With DD-r2SCANH, we obtain for Sr8SnPbO12 [No. 148] a calculated band gap of 4.7 eV.
Calculations on V2In [Cmcm] with r2SCAN+D3(BJ)-ATM yield a calculated band gap of 0.0 eV.
Calculations on V4Cu5O12 [No. 15] with r2SCAN+rVV10 yield a calculated band gap of 0.0 eV.
With r2SCAN, we obtain for LaScO3 (lanthanum scandium oxide) [No. 167] (at the lattice parameters of LaAlO3) a calculated band gap of 5.1 eV. In experiments on unstrained LaScO3 (Pnma), the band gap is 6.0 eV (onset of optical conductivity).
Calculations on B4P3As [No. 121] (-2% strain applied along the [001] axis) with QSGW yield a calculated band gap of 1.7 eV.
Calculations on Pb2Zn3S5 [No. 160] (under an applied pressure of 4.5 GPa) with GW (G₀W₀@r2SCAN) yield a calculated band gap of 1.1 eV.
Calculations on In2Si2O7 (indium pyrosilicate) [No. 14] (at the lattice parameters of Y2Si2O7) with DD-r2SCANH yield a calculated band gap of 5.2 eV.
Calculations on IrSi4O10 [No. 130] with HSE06+D3 yield a calculated band gap of 2.7 eV.
Calculations on HfMo3Se2Te6 [No. 156] (+2.4% strain applied along the [0001] axis) with HSE06 yield a calculated band gap of 0.0 eV.
Calculations on Pt4CoCuAl6 [I4/mmm] (-1% biaxial strain in the (001) plane) with r2SCAN yield a calculated band gap of 0.0 eV.
Calculations on C10H12Cl2AgN4O2 [No. 2] with HSE06+D3(BJ) (remark: doubtful: a missing or small moment may come from starting with too little spin, or none) yield a calculated band gap of 0.0 eV.
Calculations on Zr2GeP3 [No. 115] (at the lattice parameters of Zr2GeAs3) with N12-SX yield a calculated band gap of 0.0 eV.